First-principles data

- (11-20) rhombohedral AmF2O2Rb surface [No. 166], 8.5 Å thick: PBEsol highest spin moment of any atom 3.419 Bohr magnetons
- tetragonal double perovskite Ba2HoO6Ta: PBEsol highest spin moment of any atom 3.838 Bohr magnetons
- monoclinic Cr5CsS8 [No. 12]: r2SCAN (remark: not the ground state) highest spin moment of any atom 2.927 Bohr magnetons
- rock-salt BaO [Fm-3m], Si substituting for O, 12.5% Si: r2SCAN (remark: doubtful) highest spin moment of any atom 1.099 Bohr magnetons
- Ag2NiGaF8 [Cmmm], (010) surface, 3.7 Å film: HSE06 highest spin moment of any atom 1.657 Bohr magnetons
- scheelite O4SrW [No. 88], Lu_Sr, Lu doping level: 10%: HSE06 (remark: doubtful: differences from other cells or methods may come from unequal k-meshes, smearings or other settings) highest spin moment of any atom 0.093 Bohr magnetons
- monoclinic MnNiO7V2 [No. 5]: HSE12 (remark: not the ground state) highest spin moment of any atom 4.541 Bohr magnetons
- rosiaite-type MnO6Sb2: r2SCAN highest spin moment of any atom 4.490 Bohr magnetons [measured: MnO6Sb2 (P321): ordered moment = 4.6 μB (for Mn, at 2.6 K, by neutron diffraction, on a powder)]